Computed values

Task: estimate the r²SCAN+rVV10 result for CdIn₂HfO₄ (space group P3̄m1).
Answer: average volume per atom 17 Å^3/atom

Q: What does GGA-PBE give for Y3CeO4 (space group Amm2) (at 15 GPa)?
A: The average volume per atom is 17 Å^3/atom.

In the lab, NbN (P-6m2) shows a volume of 10.44 Å³/atom (diffraction).
Task: estimate the LDA result for WC-type NbN (space group P-6m2).
Answer: average volume per atom 10 Å^3/atom

Q: What does SevenNet-0 (machine-learned potential) give for Nb₄BCS₂ (space group P3̄m1)?
A: The average volume per atom is 14 Å^3/atom.

Q: What does PBE+D3(BJ) give for InB₇N₈ (space group Imm2)?
A: The average volume per atom is 10 Å^3/atom.

Task: estimate the PET-OMAD-S (machine-learned potential) result for InGaSe2 (space group P4/mmm).
Answer: average volume per atom 22 Å^3/atom

As measured, unstrained VNi2 (Immm) has a volume of 11.57 Å³/atom (diffraction).
Task: estimate the MACE-MPA-0 (machine-learned potential) result for MoPt2-type VNi₂ (-2% [010] uniaxial strain).
Answer: average volume per atom 12 Å^3/atom

Task: estimate the GGA-PBE result for Rb5CuSe3 (space group P-62m) (+1% biaxial strain in the (11-20) plane).
Answer: average volume per atom 42 Å^3/atom

Q: What does GGA-PBEsol give for CoNiSi₂ (space group Pmn2₁) ((001)-plane biaxial strain: +1%)?
A: The average volume per atom is 12 Å^3/atom.

Q: What does PET-MAD-S 1.6 (machine-learned potential) give for half-Heusler yttrium palladium bismuthide (space group F4̄3m)?
A: The average volume per atom is 25 Å^3/atom.

Measurements on Ag (Fm-3m) find a volume of 17.05 Å³/atom (293 K, diffraction).
Q: What does PET-OMat-S (machine-learned potential) give for fcc elemental silver?
A: The average volume per atom is 18 Å^3/atom.

Measurements on unstrained InTe (Fm-3m) find a volume of 29.22 Å³/atom (diffraction).
Q: What does r²SCAN give for InTe (space group Fm-3m) (+0.5% biaxial strain in the (001) plane)?
A: The average volume per atom is 30 Å^3/atom.

Task: estimate the Stillinger-Weber (force field) result for Cd₃ZnTe₂Se₂ (space group Cmm2) ((010)-plane biaxial strain: +0.5%).
Answer: average volume per atom 30 Å^3/atom

Q: What does GGA-PBE give for Ti₃NiSi₈ (space group Pm3̄m)?
A: The average volume per atom is 17 Å^3/atom.

Q: What does GGA-PBE give for GaInAsSb (space group Pmm2) (+2% [010] uniaxial strain)?
A: The average volume per atom is 30 Å^3/atom.

Task: estimate the r²SCAN result for Cs₂Zn₃ZrF₁₂ (space group R3̄m).
Answer: average volume per atom 17 Å^3/atom